Computed values

Formula	Space group	System	experimental value	Method	Remark	Result
FeSi2(101) slab	P4/mmm	7.1 Å film	-	MACE-MPA-0 (machine-learned potential)	-	surface energy 1.65 J/m^2
SrMg11Pt	C2/m	La replacing Sr, 1 in 4	-	OFR2	doubtful: it includes the strain energy of another functional's geometry	energy of substitution -0.43 eV
PtCl2Br2	P-1	S replacing Br, 1 in 14	-	rVV10	-	net μ_spin per cell 1 μ_B; largest atomic spin magnetic moment 0.490 μ_B
Pt8PdAl2	P-1	neutral Pt vacancy defect (site 4 of 4), 33-atom cell	-	r²SCAN+rVV10	-	near-Fermi-level density of states (DOS, window half-width ≈ 0.4 eV) 0.666 states/eV per atom
MnC2O6	R-3	-	-	DFT-LDA	-	net magnetic moment μ 0.33 μB per atom
SrLaTeSe	R3m	-	-	DFT (PBEsol)	without LO-TO splitting	ω_max(Γ) 162 cm^-1
Bi6Te3S5	Cm	-	-	DFT-LDA	doubtful: it includes the strain energy of another functional's geometry	ΔE_f -0.27 eV per atom
pyrochlore Ca2Sb2O7	-	neutral Ca vacancy defect, 44-atom cell	-	DFT (PBEsol)	-	net μ_spin per cell 2 μ_B; largest atomic spin magnetic moment 0.709 μ_B
CuGa4Al	I4/mcm	-	-	OFR2	doubtful: it includes the strain energy of another functional's geometry	ΔE_f -0.01 eV per atom
tungstenite (WS2)	P63/mmc	-	band gap = 1.35 eV (2H)	revTPSS	-	calculated largest eigenvalue gap in the neighborhood of the Fermi level 1.017 eV; calculated occupied-unoccupied gap 1.017 eV
Ni5O8	C2/m	-	-	HSE06 hybrid DFT	not the ground state	ΔE_f -0.95 eV per atom
WOF3	Cmcm	two-dimensional crystal, 2 layers	-	HSEsol	-	near-Fermi-level density of states (DOS, window half-width ≈ 0.2 eV) 0.453 states/eV per atom
Ca3Sn	P63/mmc	neutral Sn vacancy defect, 24-atom cell, Sn-rich	-	HSE06 hybrid DFT	doubtful: it includes the strain energy of another functional's geometry	E_f 4.09 eV
Zr3Ta4C7	P1	neutral Ta vacancy defect (site 3 of 4), 42-atom cell, from the pure elements	-	DFT-LDA	doubtful: it includes the strain energy of another functional's geometry	E_f 6.44 eV
CoPt2Ni	I4/mmm	-	-	DFT (PBEsol)	-	volume 12.9 Å^3/atom
LiZrMn2Se6	P-3m1	neutral Se vacancy defect (next to 3 Zr), 30-atom cell	-	r²SCAN+rVV10	-	near-Fermi-level density of states (DOS, window half-width ≈ 0.4 eV) 0.448 states/eV per atom; degree of spin polarisation around E_F 62.97 %; largest atomic spin magnetic moment 3.810 μ_B
Cd3Zn2SeTe4(010) slab	Imm2	8.8 Å film	-	r2SCAN meta-GGA	-	surface energy 0.29 J/m^2
WHfTe3S	Cm	-	-	rVV10	-	bulk modulus B_0 38 GPa
Fe2Ge(110) slab	I4/mmm	10.8 Å film	-	r²SCAN+rVV10	-	near-Fermi-level density of states (DOS, window half-width ≈ 0.2 eV) 0.497 states/eV per atom; degree of spin polarisation around E_F -37.78 %; largest atomic spin magnetic moment 2.844 μ_B
Ta2Pt9Ag	P4/mmm	neutral Pt vacancy defect (site 4 of 4), 24-atom cell	-	r2SCAN meta-GGA	-	near-Fermi-level density of states (DOS, window half-width ≈ 0.4 eV) 0.388 states/eV per atom
PbCd7S8	Amm2	neutral Cd vacancy defect (site 2 of 4), 32-atom cell	-	HSE06 hybrid DFT	doubtful: the run may have ended in a false, metastable or unconverged electronic or spin state	calculated largest eigenvalue gap in the neighborhood of the Fermi level 1.287 eV; calculated occupied-unoccupied gap 0.000 eV
LaAuS2	C2/m	Hf substituting for La, 1 in 9	-	r²SCAN+D3(BJ)	-	energy of substitution 2.42 eV
LiLuTe2	P-3m1	(11-20) surface, 8.4 Å film	-	r²SCAN+D3(BJ)-ATM	-	VBM depth below vacuum 5.56 eV
Ni6In2SnSb(11-20) slab	P-6m2	8.3 Å film	-	r2SCAN meta-GGA	-	average distance from each atom to its closest neighbor 2.477 angstrom; film thickness (nucleus to nucleus) 6.729 angstrom; separation of the closest pair of atoms 2.389 angstrom
YBiO4	P2/c	-	-	DFT (PBEsol)	-	hole eff. mass (directional harmonic avg.) 2.199 mₑ; G_Hill 45.96 GPa; Hill Young's modulus E_H 123.6 GPa; VRH Poisson's ratio 0.344; isotropic aggregate V_P 5.013 km/s
ScPb2BiO6(010) slab	P21/c	5.8 Å film	-	HSE06 hybrid DFT	-	surface energy 0.56 J/m^2
BaCu2Se2(001) slab	Pnma	16.0 Å film	BaCu2Se2 (Pnma): optical gap = 1.8 eV (roughly, at room temperature, by optical transmission and diffuse reflectance, on a polycrystal)	HSE06 hybrid DFT	-	calculated minimum direct band gap 1.607 eV
Sr5Bi2O2	P4/mmm	-	-	DFT (PBEsol)	-	volume 28.2 Å^3/atom
ZrSnS3Se	Pmn21	sheet, 1 layer	-	DFT-LDA	doubtful: it includes the strain energy of another functional's geometry	ΔE_f -0.93 eV per atom
Ag2InBSe4	I-4	-	-	r2SCAN meta-GGA	-	calculated bandgap energy 0.92 eV
WRh2	Fmmm	-	-	PET-MAD-S 1.6 (machine-learned potential)	-	volume 14.4 Å^3/atom
MnPt6Zn5(010) slab	Cmmm	6.0 Å film	-	DFT (PBEsol)	not the ground state	degree of spin polarisation around E_F -8.87 %; largest atomic spin magnetic moment 3.697 μ_B